Computed values

crystal & space group & case & functional & ionization energy [eV] & observed \\
\hline
MgHgSi$_{2}$As$_{4}$ & I$\bar{4}$ & (001) surface plane, terminated by half a plane of As, with MgSi beneath, from the bulk band edges & HSE06 hybrid DFT & 5.71 & - \\
Sr8PtSi2O14 & C2 & (20-1) surface, ending in O over SiO, from the bulk band edges & HSE06 hybrid DFT & 5.86 & - \\
V$_{2}$O$_{5}$ & Pnma & (011) surface plane, O-terminated, with V beneath, from the bulk band edges & HSE06 hybrid DFT & 10.07 & - \\
LiSiB$_{6}$ & Cmce & (110) surface plane, B-terminated, with B and LiSiB$_{4}$ beneath, from the bulk band edges & r2SCAN meta-GGA & 4.80 & - \\
C$_{18}$H$_{20}$N$_{4}$NiO$_{6}$ & P$\bar{1}$ & (1$\bar{1}$0) surface plane, terminated by H (out of H$_{2}$O), with H, half a plane of C, C, H (out of CH), C, H, C (out of CH), H, half a plane of C, CO, H, HO (out of H$_{2}$O) and N beneath, from the bulk band edges & r2SCAN+rVV10 & 4.83 & - \\
SnI2 & C2/m & (100) surface, ending in I over I and Sn, from the bulk band edges & HSE06 hybrid DFT & 6.00 & SnI2 (C2/m): ionisation energy 5.64 eV (film, UPS) \\
tetragonal BaTiO$_{3}$ & - & (100) surface plane, TiO$_{2}$-terminated, with BaO beneath, from the bulk band edges & HSE06 hybrid DFT & 7.29 & - \\
Sc$_{7}$BCl$_{12}$ & R3 & (21$\bar{3}$1) surface plane, Cl-terminated, with Cl and Cl beneath, from the bulk band edges & r2SCAN meta-GGA & 3.93 & - \\
SnTa$_{2}$O$_{6}$ & C2/c & (001) surface plane, O-terminated, with O and O beneath, from the bulk band edges & HSE06 hybrid DFT & 6.98 & - \\
BaSF & C2/m & (110) surface, ending in Ba over F, from the bulk band edges & r2SCAN meta-GGA & 3.87 & - \\
CrO & Cccm & (111) surface plane, O-terminated, with 2 Cr beneath, from the bulk band edges & r2SCAN+U & 4.73 & - \\
Cu$_{2}$B$_{2}$SeS$_{3}$ & C2 & (11$\bar{1}$) surface plane, Se-terminated, with CuB beneath, from the bulk band edges & HSE06 hybrid DFT & 5.72 & - \\